Computed values

Within hybrid DFT (HSE06), Ca substituting for Sn in Au5Sn (R32) (1 in 4) (remark: doubtful) is found to have a substitution energy of -1.64 eV.
Within SevenNet-0 (machine-learned potential), VPt4Pd2 (C2/m) is found to have a shear modulus (Hill average) of 45.93 GPa, a Young's modulus (Hill average) of 128.4 GPa, a Poisson's ratio (Hill average) of 0.398, a longitudinal speed of sound in a polycrystal of 4.079 km/s, a transverse speed of sound in a polycrystal of 1.679 km/s and an elastic Debye temperature of 228.3 K.
Neutral Mg_{Sb} in MgCuSb (Cmc2_1) (24-atom cell, from the pure elements) was studied in DFT (PBEsol), where its defect formation energy equals 1.32 eV.
Within hybrid DFT (HSE06), a (101)-oriented TaMoN surface (P4/nmm) (8.6 Å film) is found to have a calculated band gap of 0.00 eV.
a (11-20)-oriented BaSc2S3 surface (P-3m1) (9.5 Å film) was studied in r2SCAN+SOC, where its density of states within about 0.2 eV of the Fermi level equals 0.501 states/eV per atom.
Within BEEF-vdW, BaSr3Zn2 (P4mm) (remark: doubtful: it includes the strain energy of another functional's geometry) is found to have an energy of formation of -0.17 eV per atom.
a (010)-oriented InGa2P2Sb surface (Cm) (8.2 Å film) was studied in DFT (PBEsol), where its ionization potential equals 5.09 eV.
orthorhombic barium metatitanate was studied in hybrid DFT (HSE06), where its calculated widest gap near the Fermi level equals 3.853 eV and its calculated gap between filled and empty levels equals 3.853 eV. Measurements on BaTiO3 (tetragonal, P4mm) find a band gap of 3.3 eV.
Within HSE06+D3, YInI6 (C2) is found to have a mean spacing of the layers of 7.181 Å.
Within DFT (PBEsol), MnCoNi2 (P4/mmm) is found to have a density of states within about 0.4 eV of the Fermi level of 1.354 states/eV per atom, a spin polarisation near the Fermi level of 20.19 % and a largest spin moment on one atom of 2.586 μB.
SnSi3C (Imm2) was studied in DFT (r2SCAN), where its lattice constant a equals 3.697 Å, its lattice constant b equals 3.753 Å, its lattice constant c equals 26.47 Å, its density equals 3.888 g/cm³, its mean distance to the nearest neighbour equals 2.240 Å and its shortest distance between two atoms equals 2.081 Å.
Within hybrid DFT (HSE06), GeSi7 (R3m) is found to have a calculated widest gap near the Fermi level of 1.080 eV and a calculated gap between filled and empty levels of 1.080 eV.
Mo_{Ta} in tantalum dioxide fluoride (Ima2) (1 in 8) was studied in DFT (PBEsol) (remark: doubtful: the moment doesn't fit the electron count, so bands are partly filled on this k-mesh), where its net spin moment of the cell equals 0.760 μB and its largest spin moment on one atom equals 0.273 μB.
Within hybrid DFT (HSE06), Ru3RhPt2 (P3m1) (remark: doubtful: it includes the strain energy of another functional's geometry) is found to have an energy of formation of 0.00 eV per atom.
Pd9Te16N2 (C2/m) (close pair) was studied in rev-vdW-DF2 (remark: doubtful: it includes the strain energy of another functional's geometry), where its interaction energy of the pair (negative for attraction) equals -0.499 eV.
Sn_{Pb} (site 1 of 4) in Pb7S5Se2 (C2/m) (1 in 21) was studied in r2SCAN+rVV10+SOC (remark: doubtful: it includes the strain energy of another functional's geometry), where its substitution energy equals 0.28 eV.
Y2Pd6PS7 (I222) (middle pair) was studied in DFT (r2SCAN), where its shortest distance between the two P atoms equals 4.691 Å.
Within SOGGA11, Sc3CoRh2Pt6 (C2/m) is found to have a density of states within about 0.4 eV of the Fermi level of 0.918 states/eV per atom, a spin polarisation near the Fermi level of -20.40 %, a largest spin moment on one atom of 1.570 μB and an energy of mixing from ScRhPt2 and ScCoPt2 in the P4/mmm structure of 2.707 meV/atom.
a (010)-oriented Ba2SnBi2 surface (Immm) (11.1 Å film) was studied in DFT (PBEsol), where its density of states within about 0.2 eV of the Fermi level equals 0.511 states/eV per atom.
S_{Te} in chalcopyrite silver aluminum ditelluride (1 in 16) was studied in DFT (PBEsol), where its calculated widest gap near the Fermi level equals 1.086 eV and its calculated gap between filled and empty levels equals 1.086 eV. Experimentally, undoped AgAlTe2 (I-42d) has a band gap of 2.27 eV (300 K, room-temperature measurement quoted from Tell et al.).
Within DFT (PBEsol), SrY2Te4 (Cmcm) is found to have a calculated smallest direct gap of 0.775 eV.
Within hybrid DFT (HSE06), the (110) surface of rock-salt SrS (Fm-3m) (6.3 Å film) is found to have an electron affinity of 2.07 eV.
Sc3ZnS (Cmcm) was studied in DFT (r2SCAN), where its density of states within about 0.4 eV of the Fermi level equals 0.685 states/eV per atom, its shear modulus (Hill average) equals 47.41 GPa, its Young's modulus (Hill average) equals 119.2 GPa, its Poisson's ratio (Hill average) equals 0.257, its longitudinal speed of sound in a polycrystal equals 6.134 km/s and its transverse speed of sound in a polycrystal equals 3.509 km/s.
Within DFT (r2SCAN), neutral Cu_{Ga} in CuInGa4O8 (F-43m) (28-atom cell) is found to have a mean outward shift of the defect site's first shell of neighbours of 0.092 Å and a largest shift of a host atom of 0.203 Å.
Within DFT (LDA), Ir substituting for Cu in CuPN2 (I-42d) (1 in 10) (remark: doubtful: it includes the strain energy of another functional's geometry) is found to have a substitution energy of 3.63 eV.
Neutral V_{La} (15-fold site) in Mg3La4 (P2/m) (28-atom cell) was studied in DFT (PBEsol), where its mean outward shift of the defect site's first shell of neighbours equals 0.025 Å and its largest shift of a host atom equals 0.216 Å.
Within r2SCAN+SOC, a (11-20)-oriented Ta2NbCN2 surface (P3m1) (7.4 Å film) (remark: doubtful: it includes the strain energy of another functional's geometry) is found to have a surface energy of 3.07 J/m².
a (110)-oriented Heusler TiCo2Sn surface (Fm-3m) (8.5 Å film) was studied in DFT (PBEsol), where its density of states within about 0.2 eV of the Fermi level equals 0.789 states/eV per atom, its spin polarisation near the Fermi level equals 4.38 % and its largest spin moment on one atom equals 0.655 μB.
The (11-20) surface of Zr2Ti2C3N (R-3m) (7.9 Å film) was studied in DFT (PBEsol), where its density of states within about 0.2 eV of the Fermi level equals 0.301 states/eV per atom.
Ti3Ru2Pt (P4/mmm) was studied in vdW-DF2, where its density of states within about 0.2 eV of the Fermi level equals 1.021 states/eV per atom.
Within DFT (PBEsol), neutral V_{N} in TiNbAlN (P-6m2) (32-atom cell) is found to have a density of states within about 0.4 eV of the Fermi level of 0.492 states/eV per atom.
The (10-11) surface of CaZn2P2 (P-3m1) (12.3 Å film) was studied in DFT (PBEsol), where its calculated band gap equals 0.86 eV.